HSE06 run on GaCd2LiS4 (I-42m), -3% isotropic strain within the (001) plane (remark: doubtful: two programs disagree under PBEsol) finished: shortest S–X distance (X in the first shell) = 2.286 angstrom
PET-OMat-S (machine-learned potential) run on GaCdSbSe (R3m) finished: Hill shear modulus = 20.15 GPa, E_Hill = 52.17 GPa, second-order elastic constant C11 = 72.14 GPa, second-order elastic constant C12 = 28.35 GPa, second-order elastic constant C13 = 24.33 GPa, second-order elastic constant C33 = 83.20 GPa
HSE06+D3(BJ) run on Te2O3F2 (P-1), +2% isotropic strain within the (001) plane finished: theoretical bandgap = 4.80 eV
PET-OMat-S (machine-learned potential) run on Pt2Mo (Immm) (remark: without LO-TO splitting) finished: maximum zone-center phonon frequency (no LO-TO splitting) = 177 cm-1
PBEsol run on CdMgGe2As4 (I-4) finished: theoretical Eg^dir = 0.258 eV
DD-RSH-CAM run on LaAgF4 (P4/mmm) finished: theoretical Eg^dir = 7.854 eV
r²SCAN run on Mg5Au (P4/mmm), on the lattice of Mg5Ni finished: ρph(300 K) in the ab plane = 4.855 micro-ohm cm, e-ph resistivity at 300 K (I ∥ c) = 5.900 micro-ohm cm, electron-phonon coupling parameter = 0.259, electronic mean free path at T = 300 K = 20.55 nm
HSE06 run on GaIn3P3As (Cm), -2.4% isotropic strain within the (001) plane finished: theoretical bandgap = 1.17 eV
LDA run on Sn2As2Te5 (P-3m1), -1% isotropic strain within the (0001) plane (remark: without LO-TO splitting) finished: maximum zone-center phonon frequency (no LO-TO splitting) = 187 cm-1
PBEsol run on AuLa2LiO2Te2 (P-4m2) finished: formation energy from the elements = -2.10 eV atom⁻¹
PBEsol run on NiCr4AgS8 (F-43m) (remark: doubtful) finished: bulk modulus K = 89 GPa
PET-OMAD-S (machine-learned potential) run on AgCu (Pmmn) finished: formation energy from the elements = 0.12 eV atom⁻¹
PBEsol run on Fe2Mn2N (P4/mmm) finished: magnetic moment per atom = 0.60 μ_B/atom
PBEsol run on MnFe2Ni3 (P4/mmm) (remark: doubtful: the cell is unstable against strain in DFT) finished: second-order elastic constant C11 = 159.8 GPa, second-order elastic constant C12 = 261.5 GPa, second-order elastic constant C13 = 152.3 GPa, second-order elastic constant C33 = 266.9 GPa, second-order elastic constant C44 = 103.7 GPa
PET-OMat-S+D3(BJ) (machine-learned potential) run on MoW2S6 (Cm) (remark: without LO-TO splitting) finished: maximum zone-center phonon frequency (no LO-TO splitting) = 439 cm-1
r²SCAN run on Al3CoSc3Si2 (P-62m) finished: formation energy from the elements = -0.76 eV atom⁻¹
r2SCAN+SOC run on Rh3TiSc2 (P4/mmm) finished: DOS within ~0.2 eV of EF = 0.675 states/eV per atom
PBEsol run on Bi2Mg2Ca (P-3m1), -0.75% isotropic strain within the (0001) plane finished: atomic volume = 29.2 Å3/atom; vs experiment: unstrained Bi2Mg2Ca (P-3m1): volume = 29.76 Å³/atom (diffraction)
r²SCAN run on Cu2BaGeSe4 (I222), -1.5% isotropic strain within the (001) plane finished: atomic volume = 25.7 Å3/atom
HSE06 run on CrY2N (C2/m) finished: theoretical bandgap = 0.00 eV
HSE06 run on AlAuTi (F-43m) finished: theoretical bandgap = 1.10 eV
PBEsol run on Ni4TaHfSi4 (Cmmm) finished: DOS within ~0.4 eV of EF = 0.547 states/eV per atom, Hill shear modulus = 83.63 GPa, E_Hill = 220.6 GPa, ω_max(Γ) of the simulation cell = 546.1 cm-1, mixing energy relative to HfNi2Si2 and TaNi2Si2 in the I4/mmm structure = 5.264 meV per atom, VRH Poisson's ratio = 0.319
PBEsol run on L12 SnPt3 (Pm-3m), +0.5% isotropic strain within the (111) plane finished: atomic volume = 16.2 Å3/atom; vs experiment: unstrained SnPt3 (Pm-3m): volume = 16.00 Å³/atom (diffraction)
r²SCAN run on LiYLa4S8 (I-4) finished: atomic volume = 23.1 Å3/atom